Computed values

crystal  symmetry  case  functional  remark  result  observed
PbAs₂O₆(112̄0) surface  #162  d_slab = 5.0 Å  RPBE  -  computed band gap Eg 3.30 eV  -
HfSn(001) surface  #198  d_slab = 5.6 Å  DFT (PBEsol)  -  average nearest-neighbor distance ⟨dNN⟩ 2.889 Å; slab thickness d between the centres of the outermost atoms 3.687 Å; minimum distance between any two atoms 2.874 Å  -
BeZn₃S₃Se  #8  -  HSE06 hybrid DFT  -  computed band gap Eg 3.17 eV  -
In₂AlGaSb₄  #121  -  PET-MAD-S 1.6+D3(BJ) (machine-learned potential)  -  E_f -0.20 eV/atom  -
PbGeCl₄  #31  -  revTPSS  -  effective mass of electrons 0.74 m_0  -
Li₂CuVS₄  #111  Mo at the vanadium position, substitution level 1/4  DFT (PBEsol)  -  lattice parameter a 5.903 Å; lattice constant c 5.304 Å; mean distance between the dopant and its 4 nearest neighbours 2.242 Å; relative change in volume per atom 0.558 %  -
L12 Pd3Fe  Pm-3m  (111) surface, 8.8 Å film  DFT (PBEsol)  -  net spin moment 1.05 μB/atom  -
KCdSb  #129  Te at the Sb position, substitution level 1/8  DFT-LDA  -  computed energy gap between occupied and unoccupied states 0.000 eV  -
SrHfZn₄Sb₄  #10  -  DFT (PBEsol)  -  average DOS within approximately ±0.4 eV of the Fermi level 0.374 states/eV per atom  -
FeCoSeTe  #25  two-dimensional (2D) nanosheet, 4 layers thick  rev-vdW-DF2  doubtful  average nearest-neighbor distance ⟨dNN⟩ 2.334 Å; height difference Δz between the highest and lowest atoms 20.00 Å; mean interlayer distance 5.678 Å  -
TiVO₄(010) surface  #65  d_slab = 13.2 Å  DFT-LDA  -  net spin moment 0.17 μB/atom  -
MoSi2-type Hf₂Cu(001) surface  #139  d_slab = 5.6 Å  DFT (PBE)  -  average DOS within approximately ±0.2 eV of the Fermi level 2.328 states/eV per atom  -
SnPbSi₄Ge₆  #21  -  DFT (PBE)  -  crystallographic density Dx 4.883 g/cm³; average nearest-neighbor distance ⟨dNN⟩ 2.490 Å; lattice parameter a 5.803 Å; cell parameter along the b axis 17.65 Å; lattice constant c 5.804 Å; mean nearest-neighbour (NN) distance of tin for a coordination number of 4 2.636 Å  -
rock-salt lead monotelluride  -  neutral missing Pb atom, periodic cell with 32 atoms  DFT (PBEsol)  -  average outward displacement of the defect's nearest neighbors -0.001 Å; maximum host-atom displacement 0.031 Å  -
PdNiSi₂(010) surface  #31  d_slab = 16.1 Å  DFT (PBEsol)  -  E_vac − EF 4.82 eV  -
B19 TiPt  -  -  DFT (PBE)  -  average DOS within approximately ±0.2 eV of the Fermi level 0.977 states/eV per atom; average Fermi velocity 3.440 10⁵ m/s  -
FeSi-type cobalt monosilicide(001) surface  -  d_slab = 8.9 Å  DFT (PBEsol)  doubtful: it includes the strain energy of another functional's geometry  surface energy 2.27 J m⁻²  -
RbSbF₆ (rubidium hexafluoroantimonate)  #148  (112̄0) surface, d_slab = 7.7 Å  DFT-LDA  -  computed band gap Eg 5.14 eV  -
ordered Mg₀.₅Zn₀.₅O(112̄0) surface  #166  d_slab = 7.6 Å  DFT (PBE)  -  VBM depth below vacuum 4.80 eV  -
Cs₂O (cesium monoxide)  #225  -  MACE-MPA-0 (machine-learned potential)  -  volume per atom 32.0 Å³/atom  Cs2O (R-3m): volume = 33.10 Å³/atom (diffraction)
InAlO3  R3c  neutral In vacancy, 40-atom cell, from the pure elements  DFT (PBE)  -  formation energy 7.62 eV  -
Cd2SSe  P3m1  (11-20) surface, 8.6 Å film  revPBE+D3(BJ)  -  conduction band minimum below the vacuum level 4.02 eV  -
Cd₅S₂SeTe₂  #8  -  HSE06 hybrid DFT  -  computed maximum gap around the Fermi energy 0.864 eV; computed energy gap between occupied and unoccupied states 0.864 eV  -
WMo₃S₄Te₄  #156  Br at the Te position (site 1 of 4), substitution level 1/12  optB88-vdW  doubtful: it includes the strain energy of another functional's geometry  energy of substitution 0.30 eV  -
TiTaCN(112̄0) surface  #160  d_slab = 4.6 Å  DFT (PBE)  doubtful: it includes the strain energy of another functional's geometry  surface energy 3.16 J m⁻²  -
IrPtSi₂(001) surface  #11  d_slab = 12.1 Å  r2SCAN+SOC  -  E_vac − EF 4.74 eV  -
TaSiC2  P3m1  -  SevenNet-0 (machine-learned potential)  -  stiffness matrix element C44 52.31 GPa; Poisson's ratio (Hill) 0.345  -
CdO  F-43m  (110) surface, 3.5 Å film  r2SCAN meta-GGA  -  VBM depth below vacuum 5.83 eV  -
monoclinic LaTaO4  P21/c  (001) surface, 7.6 Å film  DFT-LDA  -  surface energy 1.11 J m⁻²  -
TiSSe  R3m  -  r2SCAN+rVV10  doubtful  average DOS within approximately ±0.2 eV of the Fermi level 0.172 states/eV per atom  -
PdAu₃  -  (111)-cut slab, about 9 Å thick, with iron in place of the outermost gold  LDA (VWN)  -  net spin moment 1.18 μB/atom  -
NaReO₄ (sodium rhenate(VII))  #15  neutral H at an interstitial site, periodic cell with 24 atoms  r2SCAN meta-GGA  -  maximum host-atom displacement 0.275 Å  -